Computed values

According to MACE-MPA-0 (machine-learned potential), Ba2Zr2Se3Te3 (P-6m2) has an elastic stiffness coefficient c11 of 56.86 GPa, an elastic stiffness coefficient c12 of 28.88 GPa, an elastic stiffness coefficient c13 of 17.01 GPa, an elastic stiffness coefficient c33 of 57.51 GPa and an elastic stiffness coefficient c44 of -9.78 GPa.
Experimentally, unstrained CdSe (P63mc) has a hole mass of 0.6 m_e. According to DFT (PBEsol), zinc-blende CdSe (F-43m, #216) ((001) in-plane biaxial strain of +2%, no out-of-plane cell relaxation) has a reciprocal of the direction-averaged inverse hole effective mass of 0.102 m0, a strain energy of 7.111 meV atom⁻¹ and a mean biaxial stress (tension positive) of 2.034 GPa.
At the DFT (PBE) level, orthorhombic TaInO2S2 (Cmmm, #65) shows a heat of formation of -1.37 eV per atom.
According to SCAN, In4AsN3 (P-43m) has an atomic volume of 18.3 Å3/atom.
According to r2SCAN meta-GGA, hexagonal SnSc2CdO6 (P-6m2, #187) has a unit-cell edge length a of 3.528 Å, a c of 12.23 Å, a density ρ of 5.252 g/cc, a mean nearest-neighbour (NN) spacing of 2.041 Å, a min. Sc–1NN distance of 2.106 Å and a largest Sc–ligand distance in the first coordination shell of 2.378 Å.
According to PBE+D3(BJ), MgHgO10 (C2/m) has an atomic volume of 13.2 Å3/atom.
At the DFT (PBEsol) level, trigonal CuPtCo (P3m1, #156) (under biaxial strain of +0.8% in the (0001) plane) shows an atomic volume of 12.8 Å3/atom.
According to r2SCAN meta-GGA, tetragonal Al2FeLa3O9 (P4/mmm, #123) (at 12 gigapascals) (remark: doubtful: the k-mesh, or the interpolation on it, may be too coarse) has a magnetic moment per atom of 0.17 Bohr magnetons per atom.
At the SevenNet-0 (machine-learned potential) level, monoclinic NbTaO5 (Cm, #8) (shear strain of +2.25% between the [100] and [010] directions) shows a strain energy of 0.480 meV atom⁻¹ and a τ of 0.479 GPa.
At the DFT (PBE) level, Ag3VO4 (C2/c) (+3% biaxial strain in the (001) plane) shows a reciprocal of the direction-averaged inverse hole effective mass of 1.288 m0, a strain energy of 4.473 meV atom⁻¹ and a mean biaxial stress (tension positive) of 1.561 GPa.
According to MACE-MPA-0 (machine-learned potential), tetragonal NiCoRu (I4mm, #107) has a lowest zone-centre optic mode frequency (negative when imaginary) of 144.7 cm⁻¹.
At the HSE06 hybrid DFT level, monoclinic AlOCl (P2/c, #13) (using the FeOCl cell parameters) shows a computed energy gap of 6.58 eV.
At the DFT (PBEsol) level, orthorhombic PbSi3C4 (Amm2, #38) (atomic ordering with Imm2 symmetry) shows a computed energy gap of 0.57 eV.
According to PBE+D3(BJ), hexagonal NbBiC2 (P6_3mc, #186) has an average electron effective mass of 0.46 m0.
Measurements on MgS (Fm-3m) find a volume of 17.61 Å³/atom (diffraction). According to PET-OMAD-S (machine-learned potential), wurtzite MgS (P6_3mc, #186) has an atomic volume of 22.5 Å3/atom.
At the r2SCAN meta-GGA level, Fe3Al (Fm-3m) (at 2.5 GPa) (remark: doubtful; without LO-TO splitting) shows a top zone-centre optical mode of 365 cm⁻¹.